Calculated properties

Within r2SCAN meta-GGA, Co1 P1 S3 (C2/m, monoclinic) is found to have a cohesive energy per atom of 3.75 eV atom⁻¹.
beta-AgI (P63mc, hexagonal) was studied in r2SCAN-L, where its volume equals 36 Å³/atom. Measurements on AgI (P63mc) find a volume of 34.03 Å³/atom (diffraction).